1. TlCu<sub>4</sub>S<sub>3</sub> (space group P4/mmm, tetragonal): r2SCAN, from the optical spectrum free-carrier plasma energy 2.22 eV
2. Ba<sub>2</sub>BiF<sub>2</sub> (space group I4/mmm, tetragonal): r2SCAN+rVV10 Drude plasma frequency for E ∥ b 4.64 eV, plasma frequency ω<sub>p</sub> along c 0.06 eV, free-carrier plasma frequency along the direction where it is highest 4.64 eV
3. AuBi2 (space group P-3m1): r2SCAN+rVV10, from the Fermi surface direction-averaged plasma frequency 7.47 eV
4. ScTaB<sub>4</sub> (211) (space group Pbam, orthorhombic): r²SCAN work function 4.2 eV
5. Ga<sub>2</sub>TeSe (space group R3m, rhombohedral): a fit to the RPA's screening (on r2SCAN's bands) reciprocal screening length 1.18 Å⁻¹
6. ThTc<sub>2</sub>SiC (space group Cmcm, orthorhombic): r²SCAN formation energy -0.6 eV atom⁻¹
7. Rb<sub>2</sub>NaCaBiSe (001) (space group P4/nmm, tetragonal): r2SCAN+rVV10 surface formation energy 0.2 J m-2
8. B<sub>3</sub>ON<sub>2</sub>H (space group Cm, monoclinic): r2SCAN+rVV10 mean atomic volume 10 Å^3/atom
9. CuAu-I ordered InGaAs<sub>2</sub>: r2SCAN+rVV10 theoretical band gap 0.3 eV [observed: Ga0.5In0.5As (alloy, F-43m): band gap = 0.72 eV (polycrystal, 300 K, direct, n = 5e16 to 2.5e18 cm-3, photoconductivity)]
10. Hg<sub>2</sub>TeF<sub>5</sub> (space group Cm, monoclinic), wavelength: 633, thickness: 10: r²SCAN polarization contrast in reflectance at 633 nm 80 points
11. Ba2LaGaO5 (space group P21/c): r²SCAN mean atomic volume 17 Å^3/atom
12. Ag<sub>2</sub>Sc<sub>3</sub>AsTe<sub>4</sub> (space group R-3m, rhombohedral): HSE06 theoretical E<sub>g</sub>^dir 1.15 eV
13. AsP (space group P63mc), orbitals: As P: r2SCAN+D4 E<sub>exf</sub> 15.2 meV/Å², As s-projected share of the highest occupied states of the isolated monolayer 0.00 %, As p-projected share of the highest occupied states of the isolated monolayer 43 %, P s-projected share of the highest occupied states of the isolated monolayer 0.00 %, P p-projected share of the highest occupied states of the isolated monolayer 54 %, monolayer CBM As(s) fraction 6 %
14. CaLuHf<sub>2</sub>N<sub>4</sub> (space group R-3m, rhombohedral), wavelength: 1240, thickness: 10: r²SCAN polarization contrast in reflectance at 1240 nm 6 points, average C<sub>abs</sub>/V of a small sphere in water (λ = 400–700 nm) 4.9 μm² per μm³, average C<sub>abs</sub>/V of a small sphere in water (λ = 700–1350 nm) 33.9 μm² per μm³, mean imaginary relative permittivity ε″ due to interband transitions in the 800–2500 nm range 6.7
15. PtAsP (space group P213), (110) surface: r²SCAN surface formation energy 1.7 J m-2
16. KBeZn<sub>12</sub> (space group Fm-3c, cubic): MS2 total magnetic moment per atom 0.0 Bohr magnetons per atom
17. Na<sub>9</sub>RhSi<sub>6</sub>O<sub>18</sub> (space group R3, rhombohedral): r2SCAN+rVV10 shear modulus of elasticity 48 GPa, Young's modulus 123 GPa
18. lithium beryllium silicate (space group C222<sub>1</sub>, orthorhombic): r²SCAN mean atomic volume 9 Å^3/atom [observed: Li2BeSiO4 (Pc): volume = 8.88 Å³/atom (diffraction)]
19. Ni<sub>17</sub>O<sub>24</sub> (space group P2/m, monoclinic), temperature: 300: r2SCAN+U (remark: without scattering by spins) largest principal value of the r2SCAN+U BTE lattice thermal conductivity tensor at room temperature 31.78 W/(m·K), κ<sub>l</sub>,avg (300 K, isotopically pure, BTE, r²SCAN+U) 18.12 W/(m·K), BTE-calculated LTC along the a axis at room temperature using r2SCAN+U 11.09 W/(m·K), κ<sub>lat</sub>,b (300 K, BTE, r²SCAN+U) 31.78 W/(m·K), c-axis lattice thermal conductivity at room temperature from the Boltzmann transport equation with r2SCAN+U 9.08 W/(m·K)
20. ScTaIr2Sb2 (space group No. 122): r²SCAN density ρ 11.64 g/cc, decomposition energy ΔE<sub>d</sub> (compound minus competing phases) -113 meV/atom, E<sub>coh</sub> 6.13 eV atom⁻¹
21. In<sub>2</sub>SnSe<sub>3</sub> (space group P3m1, trigonal): r2SCAN+rVV10 theoretical Kane energy E<sub>P</sub> of the lowest direct interband transition 2.54 eV
22. Li<sub>5</sub>Cu(PO<sub>4</sub>)<sub>2</sub> (space group P2<sub>1</sub>/m, monoclinic), element: O, hole: whole: r²SCAN energy of the first peak relative to the first inflection point 2.1 eV
23. PbSnTeSe (space group R3m): HSE06 theoretical E<sub>g</sub>^dir 0.42 eV
24. Cs<sub>4</sub>BiZnInTe<sub>3</sub> (space group Pma2, orthorhombic), temperature: 300: r²SCAN lattice thermal conductivity κ<sub>L</sub> in the c direction at room temperature from the phonon BTE with the r2SCAN functional 0.30 W/(m·K)